First-principles data

SnRuK2H6 in Fm-3m, no. 225 was studied in r²SCAN, where its net magnetic moment μ equals 0.00 μB per atom. MoW2O7F2 in C2/m, no. 12 was studied in PBEsol, where its ρ_calc equals 6.01 g/cm^3, its signed distance to the hull of all other phases (positive above) equals -18 meV/atom and its N(EF) equals 0.24 per eV per atom. Within r2SCAN+U, Cu2LaO4 in Ima2, no. 46 is found to have a largest local moment of 0.64 Bohr magnetons, a saturation magnetization of 0.00 T and a ferromagnetic stabilization energy relative to the lowest competing magnetic order of -13.6 meV per magnetic atom. Mn3Co3GeSiP in P-6 was studied in r²SCAN, where its largest local moment equals 3.29 Bohr magnetons, its saturation magnetization equals 1.25 T, its magnitude of the spin polarisation P at the Fermi energy equals 49 % and its ferromagnetic stabilization energy relative to the lowest competing magnetic order equals 56 meV per magnetic atom. MgHg2CdS4 in I-42m was studied in r2SCAN+rVV10, where its ρ_calc equals 5.62 g/cm^3, its signed distance to the hull of all other phases (positive above) equals 42 meV/atom and its cohesion energy equals 2.82 eV/atom. Li3Mg2Cu3Ge3 in Imm2 was studied in r2SCAN+rVV10, where its V/N equals 14.5 Å³/atom. Within PBEsol, OsNiTe4 in P2_1/c, no. 14 is found to have a formation energy from the elements of -0.12 eV/atom. Within phonons alone in r2SCAN, at 300 K, GaCu3Mg2 in R-3m, no. 166 (spin-orbit: if heavy) is found to have an electron-phonon resistivity ρe-ph at T = 300 K of 6.25 μΩ cm and an electron MFP at 300 K (r²SCAN, incl. SOC correction if any) of 21.5 nm. SnAu2CdS4 in C2/m, no. 12 (temperature: 300) was studied in HSE06, where its lattice thermal conductivity along the most conductive direction at 300 K from the Boltzmann transport equation with HSE06 equals 5.73 W/m-K, its average lattice thermal conductivity without isotope scattering at 300 K from the Boltzmann transport equation using HSE06 equals 3.74 W/m-K, its relative weight of the four-phonon channel in the scattering of phonons that carry heat, from HSE06-based Boltzmann transport at 300 K equals 18.6 %, its MFP below which phonons contribute 50% of κ_lat at 300 K (HSE06, BTE) equals 85.0 nm, its κL along a at 300 K (HSE06, BTE) equals 5.68 W/m-K and its κph,b (300 K, HSE06 BTE) equals 3.09 W/m-K. Within at 0 K, the Pockels tensor, ordered Na0.5Li0.5VMoO6 in P-1, no. 2 is found to have a maximum rij^S of 0.00 pm/V, a maximum clamped electro-optic figure of merit n³r/ε (ε along the field) of 0.00 pm/V and a largest product of refractive index cubed and clamped Pockels coefficient of 0.00 pm/V. Within r²SCAN, CoMnSi in P6_3/mmc, no. 194 (no spin) is found to have a V/N of 10.6 Å³/atom. Experimentally, CoMnSi (Pnma) has a volume of 12.27 Å³/atom (diffraction). Within r²SCAN, the (11-20) surface plane of rubidium dimolybdate in P-3m1, no. 164 (remark: perhaps lowered by a distortion) is found to have a surface energy σ of 0.17 J/m².